Computed values

ilmenite-type MgGeO3 (space group R-3), -1.5% uniaxial strain along [1-100] / PBEsol / computed energy band gap 3.96 eV; vs expt.: unstrained MgGeO3 (Pbca): optical gap = 5.68 eV (polycrystal, 295 K, diffuse reflectance)
CrN (space group I4/mmm) / r2SCAN / computed energy band gap 0.00 eV
InGa3P2Sb2 (space group Cmm2), +3% uniaxial strain along [100] / HSE06 / computed energy band gap 0.58 eV
monoclinic Al7P6Sb (space group Cm), +0.75% uniaxial strain along [010] / GLLB-SC / computed energy band gap 1.36 eV
tetragonal SnCdPb2S4 (space group P4mm) / PBE0 / computed energy band gap 1.06 eV
tetragonal niobium arsenide (space group I4_1md), +2.25% shear strain between [100] and [001] / mBEEF / computed energy band gap 0.00 eV; vs expt.: unstrained NbAs (I41md): band gap = 0 eV (metallic, no gap)
tetragonal Al3NiRu2 (space group P4/mmm) / rSCAN / computed energy band gap 0.00 eV
gamma-selenium(IV) oxide, -3% biaxial strain in the (001) plane / HSE06+D3(BJ) / computed energy band gap 5.21 eV
monoclinic Ga4In3PAs6 (space group Cm) / r2SCAN / computed energy band gap 0.54 eV
Cu2BiSbS2Cl4 (space group Amm2) / HSE06 / computed energy band gap 1.34 eV
tetragonal Ru3WNb2Ti2 (space group P4mm), P4mm order with 17% unlike pairs / r2SCAN / computed energy band gap 0.00 eV
CH7Ga3O (space group P-1), -3.6% biaxial strain in the (010) plane, other dimensions held / rVV10 / computed energy band gap 2.49 eV
BiO2 (space group C2/c) / PBEsol / computed energy band gap 1.12 eV; vs expt.: band gap = 2.0 eV (powder)
orthorhombic Sn3SSeTe (space group Imm2) / r²SCANh / computed energy band gap 0.00 eV
TeO2Cl2 (space group P4/mmm) / r²SCAN+D3(BJ) (remark: doubtful: the gap is so narrow that the bands may be crossed or inverted) / computed energy band gap 0.07 eV
grumiplucite (Bi2HgS4) / mBEEF / computed energy band gap 1.55 eV; vs expt.: band gap = 1.41 eV (powder, diffuse reflectance)